First-principles data

Crystal, Symmetry, System, Method, Remark, V/N [Å³/atom], observed
Ga5N2P2As, C2, Imm2 ordering, PET-OMat-S+D3(BJ) (machine-learned potential), -, 16.7, -
KPb3, R-3m, -, r²SCAN, -, 33.8, -
Ba2SrCdTe4, Cmmm, -, HSE06, -, 39.2, -
Fe7Ni9, I4/mmm, -, EAM (force field), not the ground state; doubtful: it relaxed to a cell whose proportions differ from the given one's by over 8%, 11.3, -
ReB3, R-3m, -, PBEsol, -, 9.0, -
SrGa6, P4/mmm, -, r²SCAN, -, 20.8, -
Sc2NaInSe4, P2/m, -, SG4, -, 23.4, -
Mg2RhAl3, R-3m, under an applied pressure of 10 GPa, HSE06, -, 15.3, -
ZnMn2GeO6, R3, -, PET-OMat-S (machine-learned potential), -, 10.6, -
MgIrRhAl, F-43m, -, PBEsol, -, 13.8, -
AuCuZn2, Pmmn, -0.8% biaxial strain in the (001) plane, r²SCAN, -, 14.0, unstrained AuCuZn2 (Fm-3m): volume = 14.26 Å³/atom (diffraction)
C2Cl3N, P21/c, under an applied pressure of 1.5 GPa, LDA, -, 16.5, -